PbMnI4 (R-3m), (0001)-plane biaxial strain: -0.5%
functional: PBE+D3(BJ)
mean atomic volume: 36.3 Å3/atom

PbSi2N4 (P21/m)
functional: GFN1-xTB (tight binding)
mean atomic volume: 13.7 Å3/atom

ZrNbNi2Ge2 (Pm)
functional: PBE
mean atomic volume: 15.1 Å3/atom

MnFeCo2 (Imm2), +2.4% biaxial strain in the (001) plane
functional: MEAM (force field)
mean atomic volume: 11.8 Å3/atom

BaSr2Sn3O6 (C2), (001)-plane biaxial strain: -3.6%
functional: LDA
mean atomic volume: 16.0 Å3/atom

cubic double perovskite Sr2CdWO6, at 2 GPa
functional: r2SCAN
mean atomic volume: 13.9 Å3/atom

Ba3ZrTi2O9 (P4/mmm), (001)-plane biaxial strain: -2.4%
functional: PBEsol
mean atomic volume: 12.8 Å3/atom

InAlO3 (R3m)
functional: AM05
mean atomic volume: 11.1 Å3/atom

SiGe (P63/mmc)
functional: GFN1-xTB (tight binding)
mean atomic volume: 18.6 Å3/atom

K3ClBr2 (P3m1), ordered, space group P3m1, 12% unlike pairs
functional: PET-OMAD-S (machine-learned potential)
mean atomic volume: 33.6 Å3/atom

FeNi3Si2 (P-3m1)
functional: SevenNet-0 (machine-learned potential)
mean atomic volume: 10.8 Å3/atom

HfWO5 (Pmn21), (010)-plane biaxial strain: -0.5%
functional: PET-MAD-S 1.6 (machine-learned potential)
mean atomic volume: 14.1 Å3/atom

ScInAlN3 (C2/m), -3.6% biaxial strain in the (100) plane
functional: LDA
mean atomic volume: 10.2 Å3/atom

In2Ga2As3Sb (Cm), -1.5% biaxial strain in the (001) plane
functional: PBEsol
mean atomic volume: 26.3 Å3/atom

Li2BiSbO6 (R3)
functional: PET-OMAD-S (machine-learned potential)
mean atomic volume: 11.9 Å3/atom

ZrTaGe2Si2 (C2)
functional: PBEsol
mean atomic volume: 15.9 Å3/atom

B2 AuZn (Pm-3m), at 12 GPa
functional: PBE
mean atomic volume: 14.9 Å3/atom
measured: AuZn (Pm-3m) at ambient pressure: volume 15.58 Å³/atom (diffraction)

Ga2AlP3 (P3m1), (0001)-plane biaxial strain: +1%
functional: CHGNet 0.3.0 (machine-learned potential)
mean atomic volume: 21.0 Å3/atom

In8N5P3 (P3m1)
functional: PET-OMat-S (machine-learned potential)
mean atomic volume: 19.6 Å3/atom

Mg3B2CrO8 (Pc)
functional: PBE+U
mean atomic volume: 9.8 Å3/atom

Cd4SeSTe2 (Pm)
functional: Stillinger-Weber (force field)
mean atomic volume: 29.9 Å3/atom

BaSr2Ti3O9 (Cmmm)
functional: PBEsol
mean atomic volume: 12.1 Å3/atom

zinc-blende ZnS (F-43m)
functional: PBEsol
mean atomic volume: 19.2 Å3/atom
measured: volume 19.78 Å³/atom (diffraction)

HfTiNb2N4 (P2/m), +1% uniaxial strain along [001]
functional: PBEsol
mean atomic volume: 10.5 Å3/atom

Zn2SSe (P3m1)
functional: PBEsol
mean atomic volume: 20.8 Å3/atom

V2O3 (Pnma)
functional: MACE-MPA-0 (machine-learned potential)
mean atomic volume: 10.0 Å3/atom
measured: V2O3 (R-3c): volume 9.91 Å³/atom (diffraction)

Li (Im-3m)
functional: AM05
mean atomic volume: 20.2 Å3/atom
measured: volume 21.05 Å³/atom (20 K, diffraction)

GaAl4Sb5 (Imm2), (010)-plane biaxial strain: -1.5%
functional: PET-OMAD-S (machine-learned potential)
mean atomic volume: 28.4 Å3/atom

YGaN2 (I41/amd)
functional: LDA
mean atomic volume: 12.0 Å3/atom

nevskite (BiSe)
functional: PET-OMAD-S+D3(BJ) (machine-learned potential)
mean atomic volume: 27.4 Å3/atom
measured: BiSe (Fm-3m): volume 26.87 Å³/atom (diffraction)

Mg2GeSiN4 (P21)
functional: PET-OMAD-S (machine-learned potential)
mean atomic volume: 11.2 Å3/atom

NaLaZr2O6 (I-42m)
functional: PBE
mean atomic volume: 13.8 Å3/atom